DFT results

## AgCo3Al4 in P4/mmm
r²SCAN results
electronic DOS in a window of about ±0.2 eV centered on the Fermi energy: 0.449 states/eV per atom
GH: 78.92 GPa
E_VRH: 203.0 GPa
second-order elastic constant C11: 295.8 GPa
second-order elastic constant C12: 85.58 GPa
second-order elastic constant C13: 132.7 GPa

## Sc5Ag4Al in P4/mmm
PBEsol results
minimum optical phonon frequency ω_min at the Γ point (imaginary modes negative): 55.10 cm^-1

## GaB2As3 in P63mc
PBEsol results
electronic DOS in a window of about ±0.4 eV centered on the Fermi energy: 0.109 states/eV per atom

## AlAsHf₂Ni₂ in I-42d, +2% uniaxial strain along [001], other dimensions held
PBEsol results
directionally averaged hole effective mass (harmonic mean): 0.542 m0
E_strain: 4.922 meV per atom
stress along the uniaxial loading direction (positive for tension): 4.679 GPa

## AlLiSe₂ in Aem2
PBEsol results
calculated Eg: 1.67 eV
experimental value: AlLiSe2 (Pna21): band gap 3.6 eV (powder, optical band gap)

## AgW₄ in I4/m
r2SCAN+SOC results
calculated Eg: 0.00 eV

## CoSi₂Sn₂ in C2/m
TM results
remark: doubtful: it includes the strain energy of another functional's geometry
formation enthalpy: -0.04 eV per atom

## Mo₁₅Nb in Pm-3m
PBEsol results
minimum optical phonon frequency ω_min at the Γ point (imaginary modes negative): 146.5 cm^-1

## As₂Ca₃La₃PS₃ in Cm, on the lattice of Ca3Y3As2PS3
TM results
calculated lowest direct band-gap energy E_dir: 0.758 eV

## GeTeF6 in R-3, at 10 GPa
PBEsol results
mass per unit volume: 4.979 g/cm^3
mean nearest-neighbour distance: 2.076 Å
smallest first-neighbour distance of fluorine: 2.065 Å
maximum distance from F to its first-shell neighbors: 2.155 Å
relative change in volume ΔV/V0: -33.42 %

## Hf₅Ru in P4/mmm, on the lattice of Nb5Ru
PBEsol+DMFT results
long-time d-shell moment in the paramagnet (maximum over sites): 0.104 Bohr magnetons
maximum instantaneous local moment of a d shell: 1.470 Bohr magnetons
mass enhancement m*/m: 1.020

## CrVO4-type PVO4 in Cmcm, spins up-down-up-down
LDA results
max. atomic spin moment ms: 1.729 Bohr magnetons
E − E(FM start): -17.05 meV per V atom
experimental value: PVO4 (Cmcm): ordered moment 0.8 μB (for V, 2 K, neutron powder diffraction)

## CdZnHfSe4 in I-4
PET-OMat-S (machine-learned potential) results
GH: 12.16 GPa
E_VRH: 30.98 GPa
second-order elastic constant C11: 33.61 GPa
second-order elastic constant C12: 16.14 GPa
second-order elastic constant C13: 18.10 GPa
second-order elastic constant C33: 34.36 GPa

## AsInMn₂Pd₄ in R-3m
r²SCAN results
calculated Eg: 0.00 eV

## SSc₅Se₄Si in C2/m, -2% biaxial strain in the (001) plane
v2-sregTM results
calculated Eg: 0.00 eV

## Se₂Te₄V₃ in P3m1
r2SCAN+D3(BJ) results
electronic DOS in a window of about ±0.2 eV centered on the Fermi energy: 0.213 states/eV per atom
spin polarization near the Fermi level: 39.59 %
max. atomic spin moment ms: 1.305 Bohr magnetons

## ordered Ca₂Mg₀.₅Cd₀.₅PAs in Cm, -0.5% biaxial strain in the (001) plane
r²SCAN results
directionally averaged hole effective mass (harmonic mean): 0.544 m0
E_strain: 0.476 meV per atom
average in-plane stress (tensile positive): -0.561 GPa

## LaMnP₂Ru in F222
SevenNet-l3i5 (machine-learned potential) results
GH: 33.11 GPa
E_VRH: 88.31 GPa
frequency of the highest optical mode at Γ in the computed cell: 377.9 cm^-1
energy relative to the I-4m2 ordering: -14.34 meV per atom
VRH Poisson's ratio: 0.334
longitudinal sound velocity vl (polycrystalline): 4.388 km/s

## Mg₈RhU₂ in P4/mmm
PBEsol results
mass per unit volume: 5.108 g/cm^3
mean nearest-neighbour distance: 2.963 Å
length of lattice vector a: 4.523 Å
unit cell dimension c: 12.29 Å
average distance from the Mg site to its first coordination shell: 3.174 Å

## ordered Mg₀.₂₅Cd₀.₇₅S₀.₂₅Se₀.₇₅ in P3m1
HSE06 results
V/N: 27.4 A^3/atom

## Pd2Bi in Cmc21
r2SCAN+SOC results
V/N: 19.1 A^3/atom

## BaMnNa₂O₈P₂ in P-3m1
PBEsol results
formation enthalpy: -2.42 eV per atom

## MnNi2 in C2/m, +1.5% uniaxial strain along [010]
PET-OMat-S (machine-learned potential) results
V/N: 10.7 A^3/atom

## AlCrO₂Zr₆ in Amm2, at 8 GPa
WC results
electronic DOS in a window of about ±0.2 eV centered on the Fermi energy: 0.693 states/eV per atom

## Au2CdSiTe4 in I-42m
PBEsol results
mass per unit volume: 7.183 g/cm^3
mean nearest-neighbour distance: 2.632 Å
length of lattice vector a: 6.284 Å
unit cell dimension c: 12.23 Å
average distance from the Au site to its 4 nearest neighbors: 2.695 Å

## Cd4Bi2O in I4/mmm, on the lattice of Ca4Bi2O
LDA results
electronic DOS in a window of about ±0.2 eV centered on the Fermi energy: 0.454 states/eV per atom

## HfS₇SeSn₃ in R3m, -1.6% biaxial strain in the (0001) plane
HSE06 results
V/N: 23.3 A^3/atom

## Hg₃Pd₄Ta₂ in C2/m
HSE06 results
remark: doubtful: it includes the strain energy of another functional's geometry
formation enthalpy: -0.14 eV per atom

## Ni3Sn in P63/mmc, +2% uniaxial strain along [11-20]
PBEsol results
electronic DOS in a window of about ±0.2 eV centered on the Fermi energy: 0.609 states/eV per atom
E_strain: 3.085 meV per atom
stress along the uniaxial loading direction (positive for tension): 3.912 GPa

## TaGe2 in P6222
r²SCAN results
length of lattice vector a: 4.968 Å
unit cell dimension c: 6.752 Å
mass per unit volume: 11.26 g/cm^3
mean nearest-neighbour distance: 2.662 Å
experimental value: a = 4.948 Å (CrSi2 type), density 11.392 g/cm³ (CrSi2 type, X-ray density)

## ordered Mg₀.₇₅Zn₀.₂₅S₀.₂₅Te₀.₇₅ in R3m
PET-OMat-S (machine-learned potential) results
second-order elastic constant C44: 13.43 GPa
VRH Poisson's ratio: 0.333
longitudinal sound velocity vl (polycrystalline): 3.968 km/s
polycrystalline transverse sound velocity: 1.986 km/s
ΘD (elastic): 213.0 K

## HfSb in P4/nmm
PET-OMat-S (machine-learned potential) results
energy per atom referenced to the P63/mmc structure: -56.56 meV per atom